At the GFN1-xTB (tight binding) level, anatase TiO2 (biaxial ε∥ = +1.5%, (001) plane) shows a strain energy Es of 2.967 meV atom⁻¹ and an avg. in-plane stress (+ = tension) of 3.105 GPa.

According to r2SCAN+rVV10, L12 Pt3In (space group Pm-3m) has a DOS within ~0.2 eV of EF of 0.708 states/eV per atom and a mean carrier speed at the Fermi energy of 4.184 10⁵ m/s.

At the optB88-vdW level, 3R-InSe shows a Hill-averaged shear modulus GH of 13.81 GPa, a Hill-averaged Young's modulus of 35.24 GPa, a single-crystal elastic constant C11 of 60.61 GPa, a single-crystal elastic constant C12 of 19.20 GPa, a single-crystal elastic constant C13 of 13.77 GPa and a single-crystal elastic constant C33 of 33.12 GPa. In the lab, it shows a C33 of 36 GPa.

According to DFT-PBE, SnAu (space group R-3m) has a mean atomic volume of 24 Å3/atom. When SnAu (P63/mmc) is measured, the volume is 22.35 Å³/atom (diffraction).

At the optB88-vdW level, Al8NiTiPt2Co4 (space group Imm2) (biaxial ε∥ = +3%, (001) plane) shows a calculated electronic band gap of 0.0 eV.

At the DFT-PBEsol level, HfTaSi2 (space group Cmmm) (remark: doubtful: it includes the strain energy of another functional's geometry) shows a ΔHf of -0.4 eV per atom.

According to SevenNet-0 (machine-learned potential), La2GeSiO7 (space group Cm) has a Hill-averaged shear modulus GH of 34.67 GPa, a Hill-averaged Young's modulus of 93.78 GPa, a νH of 0.352, a longitudinal acoustic velocity (polycrystalline average) of 5.663 km s⁻¹, a vt (polycrystal) of 2.704 km s⁻¹ and an elastic-constant Debye temperature TD of 362.2 K.

According to DFT-PBE, InGa3O6 (space group R3) has a calculated electronic band gap of 2.1 eV. In the lab, (In0.25Ga0.75)2O3 (alloy) shows a band gap of 4.55 eV (film).

According to Stillinger-Weber (force field), wurtzite HgS (space group P63mc) (wurtzite input cell) has a mean atomic volume of 25 Å3/atom. As measured, HgS (F-43m) has a volume of 25.05 Å³/atom (diffraction).

According to EAM (force field), TiTa2Al9 (space group Fmmm) (+1% biaxial strain in the (001) plane) has a mean atomic volume of 18 Å3/atom.

According to DFT-PBE, TiTa2CN2 (space group Pm) has a mean distance between the titanium site and the 6 closest atoms of 2.161 Å.

According to DFT-PBEsol, spinel Co3O4 has a calculated minimum direct band gap of 0.188 eV.

According to PET-OMat-S (machine-learned potential), Ge3Hf3N8 (space group P-6) has a Hill-averaged shear modulus GH of 35.31 GPa, a Hill-averaged Young's modulus of 97.73 GPa, a single-crystal elastic constant C11 of 188.5 GPa, a single-crystal elastic constant C12 of 128.9 GPa, a single-crystal elastic constant C13 of 91.61 GPa and a single-crystal elastic constant C33 of 262.8 GPa.

At the PBE+U level, V2In2K2O7 (space group P1) shows a mean atomic volume of 14 Å3/atom.

At the DFT (LDA) level, MgSc2C2 (space group P-6m2) (+1% biaxial strain in the (0001) plane) shows a mean atomic volume of 15 Å3/atom.

At the r2SCAN+D3(BJ) level, W2SSe3 (space group P3m1) (+0.75% uniaxial strain along [1-100]) shows a strain energy Es of 0.719 meV atom⁻¹ and a uniaxial stress (tension positive) of 1.528 GPa.

According to revPBE+D3(BJ), AlIn5Li6 (space group P3m1) has a DOS within ~0.4 eV of EF of 0.191 states/eV per atom.

At the DFT-PBEsol level, Sn2Cs2Cl3Br3 (space group Pmm2) (biaxial ε∥ = +2.4%, (001) plane) shows an effective mass of electrons of 0.18 m_0.

At the DFT-PBE level, MnCrBa2O6 (space group P-3m1) (biaxial ε∥ = -1%, (0001) plane) shows a net magnetization of 0.4 μB/atom.

At the LAK level, InP shows a calculated electronic band gap of 1.3 eV. In experiments on it, the band gap is 1.3 eV (sphalerite).

At the DFT (LDA) level, CuBe2As2 (space group P-3m1) shows a ΔHf of 0.1 eV per atom.

According to PW91, PbGeSi2O8 (space group C2) (remark: doubtful: it includes the strain energy of another functional's geometry) has a ΔHf of -1.9 eV per atom.

According to DFT (LDA), MnCo2Ti (space group Fm-3m) has a ΔHf of -0.2 eV per atom.

According to DFT-PBEsol, EuSnN2 (space group P3m1) (+1.6% biaxial strain in the (0001) plane, other dimensions held) (remark: doubtful) has a DOS spin polarization near EF of 88.92 %.

At the DFT-PBEsol level, Sn4SeSTe2 (space group P2/m) shows a Hill-averaged shear modulus GH of 30.94 GPa, a Hill-averaged Young's modulus of 77.52 GPa, a νH of 0.253, a longitudinal acoustic velocity (polycrystalline average) of 3.864 km s⁻¹, a vt (polycrystal) of 2.222 km s⁻¹ and an elastic-constant Debye temperature TD of 242.3 K.

According to DFT-PBE, NaNCO (space group R3m) (+0.8% [0001] uniaxial strain) has a strain energy Es of -0.021 meV atom⁻¹ and a uniaxial stress (tension positive) of 0.591 GPa.

According to rSCAN, a 2D form of Zr3S4Se2 has a calculated electronic band gap of 1.0 eV.

At the MACE-MPA-0 (machine-learned potential) level, AlInC3N6 (space group R3c) shows a mean atomic volume of 13 Å3/atom.

At the DFT-PBE level, hexagonal Co2Ge (space group P63/mmc) (at 4 GPa) shows a DOS within ~0.2 eV of EF of 1.076 states/eV per atom.

According to DFT-PBEsol, rocksalt CsCl (space group Fm-3m) (under 1.5 GPa pressure) has an ε∞ (isotropic average) of 2.624, a n∞ (orientational average) of 1.620 and a birefringence n∥ − n⊥ relative to the optic axis of 0.000. As measured, CsCl (Fm-3m) at ambient pressure has a refractive index of 1.534 (at 589 nm, 6-coordinate polymorph). As measured, CsCl (Pm-3m) at ambient pressure has an electronic permittivity of 2.67.

At the LAK level, Zr2SiGe (space group Pmmm) shows a DOS within ~0.2 eV of EF of 0.352 states/eV per atom.

According to DFT (LDA), Ti2SrBaO6 (space group P4/mmm) has an effective mass of electrons of 0.52 m_0.